Calculated properties

We ran PBE0 on HfSnSi2O8 (P2, No. 3) and found that its computed minimum vertical band gap is 6.189 eV.
We ran BLYP on Mg2CdO3 (Immm, No. 71) and found that its computed minimum vertical band gap is 2.214 eV.
We ran GW (G0W0 from PBE) on Sc2AlGaO6 (R3, No. 146) and found that its computed minimum vertical band gap is 6.296 eV.
When MoSSe (P-6m2) (-1% biaxial strain in the (0001) plane) is calculated with PBE0, the computed minimum vertical band gap is 2.124 eV.
We ran PBE on ordered PbS0.375Se0.625 (P2/m, No. 10) and found that its computed minimum vertical band gap is 0.181 eV.
We ran GFN1-xTB (tight binding) on rutile TiO2 (P4_2/mnm, No. 136) (uniaxial strain ∥ [110]: +1.5%) and found that its computed minimum vertical band gap is 1.501 eV. As measured, unstrained TiO2 (rutile, P42/mnm) has a smallest direct gap of 3.2 eV.
We ran GLLB-SC on spinel CdIn2O4 ((001) biaxial strain, ε_∥ = +2.4%, ε_⊥ = 0) and found that its computed minimum vertical band gap is 2.392 eV.
We ran HSE03 on a sheet of Bi2SSeTe (-0.75% biaxial strain in its plane) and found that its computed minimum vertical band gap is 1.773 eV.
We ran HSE03 on In2AlAs3 (Imm2, No. 44) and found that its computed minimum vertical band gap is 0.993 eV.
When an atomically thin sheet of In5GaSe6 is calculated with PBEsol, the computed minimum vertical band gap is 1.712 eV.
We ran HSE06@PBE on MgAl2ZrO6 (R32, No. 155) and found that its computed minimum vertical band gap is 5.614 eV.
When ordered Mg0.5Zn0.5O (P3m1, No. 156) (+3% (11-20) biaxial strain) is calculated with LDA, the computed minimum vertical band gap is 1.715 eV. Measurements on Mg0.5Zn0.5O (alloy, P63mc) find a band gap of 4.5 eV (film).
We ran PBE on Sc2InAlN4 (C2/m, No. 12) (ε = +2.4% along [100], all other strain components zero) and found that its computed minimum vertical band gap is 1.725 eV.
We ran PBEsol on ordered Sc0.75In0.25N (R-3m, No. 166) (under 20 GPa pressure) and found that its computed minimum vertical band gap is 1.509 eV.
When InGaAl2Se6 (Cm, No. 8) is calculated with HSE06@PBE, the computed minimum vertical band gap is 1.397 eV.
We ran PBEsol0 on GeSi2 (P3m1, No. 156) and found that its computed minimum vertical band gap is 2.420 eV.
We ran PBE on BaSrTi2O6 (Fm-3m, No. 225) (uniaxial strain ∥ [111]: -4.5%) and found that its computed minimum vertical band gap is 1.608 eV. Measurements on BaSrTi2O6 (alloy, Pm-3m) find a smallest direct gap of 3.96 eV (film, optical transmittance).
We ran PBEsol on Cd2TiSiO6 (P4/mmm, No. 123) (remark: doubtful: the gap is so narrow that the bands may be crossed or inverted) and found that its computed minimum vertical band gap is 0.140 eV.
When cubic perovskite CaZrO3 (under 3 GPa pressure) is calculated with GW (G0W0 from PBE), the computed minimum vertical band gap is 5.461 eV.
We ran HSE06 on Zr2Sn3O10 (Cmmm, No. 65) and found that its computed minimum vertical band gap is 3.897 eV.
We ran GW (G0W0 from PBEsol) on 4H-GeC (initialized in the P63mc phase) and found that its computed minimum vertical band gap is 4.108 eV.
We ran HSE06@PBE on Mg3HgS2Se2 (Cm, No. 8) and found that its computed minimum vertical band gap is 2.239 eV.
When zinc-blende BeSe (F-43m) is calculated with GW (G0W0 from PBE), the computed minimum vertical band gap is 5.832 eV. In experiments on it, the smallest direct gap is 5.5 eV (zincblende, direct gap at zone centre).
When hexagonal BN is calculated with LDA, the computed minimum vertical band gap is 3.479 eV. In experiments on BN (hexagonal (layered), P63/mmc), the smallest direct gap is 6.42 eV (film, 300 K, photocurrent excitation spectroscopy).
When Ge6SSe2Te3 (C2, No. 5) is calculated with HSE06@PBE, the computed minimum vertical band gap is 0.627 eV.
When K2AgSbBr6 (Fm-3m) is calculated with HSE06@PBE, the computed minimum vertical band gap is 2.716 eV.
When In2Ga3AlAs6 (P1, No. 1) is calculated with r2SCAN, the computed minimum vertical band gap is 0.689 eV.
When ZrGeO4 (Cmmm, No. 65) is calculated with LDA, the computed minimum vertical band gap is 1.131 eV.
When SrCu2S2 (I4/mmm) (on the lattice of BaCu2S2) is calculated with PBE0, the computed minimum vertical band gap is 2.550 eV.
We ran HSE06 on pyrochlore AgTaO3 (Fd-3m, No. 227) (+1.2% (110) biaxial strain) and found that its computed minimum vertical band gap is 3.090 eV.
When KNa2AsO4 (I-42m, No. 121) (in the KAg2AsO4 lattice) is calculated with HSE06, the computed minimum vertical band gap is 5.700 eV.
When wurtzite ZnS (P6_3mc, No. 186) (sheared by +2.4% between the [11-20] and [1-100] axes) is calculated with PBEsol, the computed minimum vertical band gap is 1.873 eV. Experiment gives unstrained ZnS (2H, P63mc) a band gap of 3.91 eV (2 K, gap at Gamma).